Simulation summary

Compound & Space group & System & Method & Remark & Result & measured \\
\hline
Pb$_{2}$CGe & Cm, No. 8 & - & GGA-PBE & - & density of states within about 0.4 eV of the Fermi level 0.342 states/eV per atom & - \\
ordered W$_{0.5}$Mo$_{0.5}$N & P-6m2, No. 187 & - & SCAN & - & density of states within about 0.4 eV of the Fermi level 0.435 states/eV per atom & - \\
W2ZrN3 & P3m1 & - & GGA-PBE & - & density of states within about 0.4 eV of the Fermi level 0.506 states/eV per atom & - \\
LuSbAs & C2, No. 5 & +3% uniaxial strain along [010], other dimensions held & GGA-PBEsol & - & density of states within about 0.4 eV of the Fermi level 0.307 states/eV per atom; energy relative to the unstrained cell 9.161 meV/atom; uniaxial stress, positive in tension 4.218 GPa & - \\
LaYB$_{6}$C$_{6}$ & R3m, No. 160 & +1% biaxial strain in the (0001) plane & GGA-PBEsol & - & density of states within about 0.4 eV of the Fermi level 0.200 states/eV per atom; energy relative to the unstrained cell 0.689 meV/atom; mean in-plane stress, positive in tension 1.187 GPa & - \\
Mo3ReS8 & #44 & +1.5% biaxial strain in (010), no Poisson relaxation & PBE+D3(BJ) & - & density of states within about 0.4 eV of the Fermi level 0.258 states/eV per atom; energy relative to the unstrained cell 5.018 meV/atom; mean in-plane stress, positive in tension 3.224 GPa & - \\
MoTeO$_{6}$ & Pmn2$_{1}$, No. 31 & - & LDA & doubtful & density of states within about 0.4 eV of the Fermi level 0.176 states/eV per atom & - \\
Zr2Ta5C7 & C2/m & +0.8% uniaxial strain along [001] & GGA-PBEsol & - & density of states within about 0.4 eV of the Fermi level 0.298 states/eV per atom; energy relative to the unstrained cell 1.205 meV/atom; uniaxial stress, positive in tension 4.308 GPa & - \\
TaNb$_{2}$W$_{3}$C$_{5}$ & Cm, No. 8 & -1% biaxial strain in the (010) plane & r²SCAN & - & density of states within about 0.4 eV of the Fermi level 0.365 states/eV per atom; energy relative to the unstrained cell 4.219 meV/atom; mean in-plane stress, positive in tension -5.793 GPa & - \\
delta-molybdenum mononitride & P6$_{3}$mc, No. 186 & - & LDA & - & density of states within about 0.4 eV of the Fermi level 0.388 states/eV per atom & - \\
Nb2MoN3 & P-6m2 & +3% uniaxial strain along [1-100] & r²SCAN & - & density of states within about 0.4 eV of the Fermi level 0.362 states/eV per atom; energy relative to the unstrained cell 13.81 meV/atom; uniaxial stress, positive in tension 13.66 GPa & - \\
BaScIr$_{6}$Si$_{4}$ & P6/mmm, No. 191 & at 3 GPa & GGA-PBEsol & doubtful & density of states within about 0.4 eV of the Fermi level 0.333 states/eV per atom & - \\
orthorhombic LaBCO & - & - & GGA-PBEsol & doubtful & density of states within about 0.4 eV of the Fermi level 0.355 states/eV per atom & - \\
AuCoSn$_{2}$ & P3m1, No. 156 & +1% biaxial strain in the (0001) plane & r²SCAN & doubtful: the average over energy may be far from the value at the Fermi level itself, and can even change the other way & density of states within about 0.4 eV of the Fermi level 0.633 states/eV per atom & - \\
TiCo6Ge3Si3 & P3m1 & - & GGA-PBE & - & density of states within about 0.4 eV of the Fermi level 0.747 states/eV per atom; spin polarisation near the Fermi level -0.95 %; largest spin moment on one atom 0.155 μB & - \\
SrNbO$_{3}$ & P4/mbm, No. 127 & - & LDA & - & density of states within about 0.4 eV of the Fermi level 0.239 states/eV per atom & - \\
FeCoB & Cm, No. 8 & -0.8% uniaxial strain along [010] & GGA-PBEsol & - & density of states within about 0.4 eV of the Fermi level 0.883 states/eV per atom; spin polarisation near the Fermi level -28.84 %; largest spin moment on one atom 1.925 μB; energy relative to the unstrained cell 0.514 meV/atom; uniaxial stress, positive in tension -2.419 GPa & - \\
In$_{5}$Bi$_{3}$ & I4/mcm, No. 140 & - & r²SCAN & - & density of states within about 0.4 eV of the Fermi level 0.472 states/eV per atom & - \\
LiCo$_{6}$P$_{4}$ & P-6m2, No. 187 & - & SCAN & - & density of states within about 0.4 eV of the Fermi level 0.508 states/eV per atom & - \\
Ti3C2Si & P63/mmc & +0.75% biaxial strain in the (11-20) plane & GGA-PBE & - & density of states within about 0.4 eV of the Fermi level 0.322 states/eV per atom; energy relative to the unstrained cell 1.632 meV/atom; mean in-plane stress, positive in tension 2.946 GPa & - \\
ordered Hf$_{0.5}$Zr$_{0.5}$N & Fdd2, No. 43 & - & GGA-PBEsol & - & density of states within about 0.4 eV of the Fermi level 0.254 states/eV per atom; energy relative to the P-6m2 order 0.698 meV/atom & - \\
CuMnSb & I-4m2, No. 119 & - & GGA-PBEsol & - & density of states within about 0.4 eV of the Fermi level 0.402 states/eV per atom; largest spin moment on one atom 3.834 μB & CuMnSb (F-43m): ordered moment = 3.4 μB (for Mn, 10 K, time-of-flight neutron powder diffraction refinement) \\
Hf$_{3}$VO$_{8}$ & Amm2, No. 38 & - & LDA & doubtful & density of states within about 0.4 eV of the Fermi level 0.188 states/eV per atom; spin polarisation near the Fermi level 96.22 % & - \\
Ta$_{6}$O$_{13}$ & C2/m, No. 12 & - & GGA-PBEsol & - & density of states within about 0.4 eV of the Fermi level 0.248 states/eV per atom & - \\